Simulation summary

formula & space group & case & lab value & functional & result \\
\hline
CoPdNi$_4$ & #156 & ε_[11$\bar{2}$0] = +2.4%, uniaxial & - & EAM (force field) & lowest zone-center optical phonon frequency (negative if imaginary) 56.34 cm^-1 \\
WNbC$_2$ & #160 & - & - & HSE06 hybrid DFT & lowest zone-center optical phonon frequency (negative if imaginary) 165.1 cm^-1 \\
Hf2ZrRh & P4/mmm & - & - & rVV10 & lowest zone-center optical phonon frequency (negative if imaginary) 82.04 cm^-1 \\
TaNbMo$_2$ & #216 & - & - & GGA-PBEsol & lowest zone-center optical phonon frequency (negative if imaginary) 187.9 cm^-1; e-ph coupling constant 0.304; mean free path of electrons at room temperature 13.29 nm \\
Lu$_2$Si$_2$O$_7$ & #14 & - & Lu2Si2O7 (C2/m): refractive index 1.74 (Ce-doped) & GGA-PBEsol & lowest zone-center optical phonon frequency (negative if imaginary) 54.61 cm^-1; average high-frequency dielectric constant 3.365; isotropically averaged refractive index n(λ → ∞) 1.834 \\
CuAl5 & I4/mcm & - & - & PET-MAD-S 1.6 (machine-learned potential) & lowest zone-center optical phonon frequency (negative if imaginary) 117.5 cm^-1 \\
Hg$_2$Zn$_2$SeTe$_3$ & #115 & - & - & DFT-LDA & lowest zone-center optical phonon frequency (negative if imaginary) 19.18 cm^-1 \\
anti-ThCr2Si2-type Gd$_2$BiO$_2$ & - & (001)-plane biaxial strain: +2%, cell clamped out of plane & - & r2SCAN meta-GGA & lowest zone-center optical phonon frequency (negative if imaginary) 46.75 cm^-1 \\
InGa$_2$NAs$_2$ & #8 & - & - & GGA-PBEsol & lowest zone-center optical phonon frequency (negative if imaginary) 53.39 cm^-1 \\
Sc$_3$Ag$_2$ & #164 & - & - & GGA-PBEsol & lowest zone-center optical phonon frequency (negative if imaginary) 92.54 cm^-1 \\
GaAlPN & Pmm2 & - & - & DFT-LDA & lowest zone-center optical phonon frequency (negative if imaginary) 160.2 cm^-1 \\
PdPtNi$_2$GeSi & #99 & ε_[110] = -2.4%, uniaxial & - & MACE-MPA-0 (machine-learned potential) & lowest zone-center optical phonon frequency (negative if imaginary) 78.29 cm^-1 \\
LaCuAuAg & #160 & - & - & SevenNet-l3i5 (machine-learned potential) & lowest zone-center optical phonon frequency (negative if imaginary) 62.84 cm^-1 \\
V$_2$Ni & #69 & - & - & HSE06 hybrid DFT & lowest zone-center optical phonon frequency (negative if imaginary) 127.7 cm^-1 \\
TiZr2S2Se4 & C2/m & +0.75% biaxial strain in the (010) plane & - & r2SCAN+D3(BJ) & lowest zone-center optical phonon frequency (negative if imaginary) 20.18 cm^-1 \\
Ga2Al2PSb2As & C2 & - & - & PET-OMAD-S (machine-learned potential) & lowest zone-center optical phonon frequency (negative if imaginary) 68.77 cm^-1 \\
Ag2CdSnS3Se & Cm & - & - & PET-MAD-S 1.6 (machine-learned potential) & lowest zone-center optical phonon frequency (negative if imaginary) 30.86 cm^-1 \\
MoPd$_5$ & #65 & - & - & r2SCAN meta-GGA & lowest zone-center optical phonon frequency (negative if imaginary) 117.8 cm^-1 \\
Ti$_2$CuZn & #139 & - & - & PET-OMat-S (machine-learned potential) & lowest zone-center optical phonon frequency (negative if imaginary) 136.1 cm^-1 \\
1T-SnSe$_2$ & - & ε_[1$\bar{1}$00] = +1.5%, uniaxial & unstrained SnSe2 (P-3m1): thermal conductivity 6.9 W/(m K) (single crystal, in the basal plane, 300 K, laser flash) & r2SCAN+D3(BJ) & lowest zone-center optical phonon frequency (negative if imaginary) 122.1 cm^-1; average κ$_L$ at room temperature 6.553 W/m-K; lattice thermal conductivity perpendicular to the c axis at room temperature 9.008 W/m-K; lattice thermal conductivity (κ$_{xx}$ + κ$_{yy}$ + κ$_{zz}$)/3 at room temperature with one isotope per element 6.668 W/m-K \\
w-BN & - & - & BN (hexagonal (α-BN), P63/mmc): thermal conductivity 2.9 W/(m K) (along c); BN (hexagonal, P63/mmc): thermal conductivity 390 W/(m K) (in the basal plane, 298 K, bulk); BN (phase not stated): thermal conductivity 60 W/(m K) (ceramic, 298 to 373 K) & GGA-PBEsol & lowest zone-center optical phonon frequency (negative if imaginary) 468.0 cm^-1; average κ$_L$ at room temperature 713.9 W/m-K; lattice thermal conductivity perpendicular to the c axis at room temperature 732.6 W/m-K; lattice thermal conductivity κ$_L$ along c at room temperature 676.5 W/m-K; lattice thermal conductivity (κ$_{xx}$ + κ$_{yy}$ + κ$_{zz}$)/3 at room temperature with one isotope per element 1329 W/m-K \\
ScPt$_2$Ga & #194 & - & - & PET-OMat-S (machine-learned potential) & lowest zone-center optical phonon frequency (negative if imaginary) 54.56 cm^-1 \\
NbO & Pm-3m & -0.5% uniaxial strain along [111] & - & HSE06 hybrid DFT & lowest zone-center optical phonon frequency (negative if imaginary) 138.8 cm^-1 \\
Ba2AuAs & Fm-3m & - & - & GAM & lowest zone-center optical phonon frequency (negative if imaginary) 56.38 cm^-1 \\